{"formula": "Fe3 Ir1 N1", "sg": "Pm-3m, cubic", "xc": "GGA-PBEsol", "magnetic moment per atom [μB per atom]": 1.44}
{"formula": "perovskite-type CeRh3B", "xc": "CHGNet 0.3.0 (machine-learned potential)", "polycrystalline longitudinal sound velocity [km s⁻¹]": 4.863, "transverse elastic wave velocity in the polycrystal [km s⁻¹]": 1.531, "θD from elastic constants [K]": 209.2}
{"formula": "As1 Hg1 In1 Se1", "sg": "R3m, rhombohedral", "case": "+2.25% shear strain between [1-100] and [11-20]", "xc": "HSE06 hybrid DFT", "calculated Eg (direct) [eV]": 0.172}
{"formula": "Cu2 In1 Sn1", "sg": "Amm2, orthorhombic", "xc": "PET-OMat-S (machine-learned potential)", "GH [GPa]": 26.64, "Hill Young's modulus EH [GPa]": 70.97, "total energy with respect to the Pmmn structure [meV per atom]": 20.33, "Voigt-Reuss-Hill Poisson ratio ν_VRH": 0.332, "polycrystalline longitudinal sound velocity [km s⁻¹]": 3.608, "transverse elastic wave velocity in the polycrystal [km s⁻¹]": 1.810}
{"formula": "zinc metatitanate", "sg": "I4/mcm, tetragonal", "xc": "rigid-ion Morse (force field)", "atomic volume [A^3/atom]": 10.6}
{"formula": "Cr1 Hf2 Ni1", "sg": "P4/mmm, tetragonal", "xc": "r2SCAN meta-GGA", "average DOS within approximately ±0.2 eV of the Fermi level [states/eV per atom]": 0.810, "⟨vF⟩ [10⁵ m/s]": 3.581, "spin polarization near EF [%]": -15.30, "GH [GPa]": 61.10, "Hill Young's modulus EH [GPa]": 159.5, "elastic stiffness constant C11 [GPa]": 237.0}
{"formula": "Cu1 Na2 P1 S4", "sg": "I-42m, tetragonal", "xc": "MACE-MPA-0 (machine-learned potential)", "remark": "without LO-TO splitting", "ω_max(Γ) [cm-1]": 444}
{"formula": "Co4 Ge2 Ni1", "sg": "R-3m, rhombohedral", "xc": "HSE06 hybrid DFT", "calculated band gap Eg [eV]": 0.00}
{"formula": "tetrataenite (NiFe)", "case": "+2.25% uniaxial strain along [110], other dimensions held", "xc": "LDA (VWN)", "magnetic moment per atom [μB per atom]": 1.57, "measured": "unstrained Fe0.5Ni0.5 (alloy, Fm-3m): saturation moment per atom = 1.69 μB (experimental value quoted from Swartzendruber et al.)"}
{"formula": "alpha-NaHg", "xc": "r2SCAN meta-GGA", "average DOS within approximately ±0.2 eV of the Fermi level [states/eV per atom]": 0.354}
{"formula": "beta-Sn", "sg": "I41/amd", "xc": "r2SCAN+SOC", "remark": "doubtful: it includes the strain energy of another functional's geometry", "energy relative to the diamond cubic phase [meV per atom]": 121.6}
{"formula": "Ge1 Hf1 Ru4 Zn2", "sg": "P4/mmm, tetragonal", "xc": "WC", "average DOS within approximately ±0.2 eV of the Fermi level [states/eV per atom]": 0.974}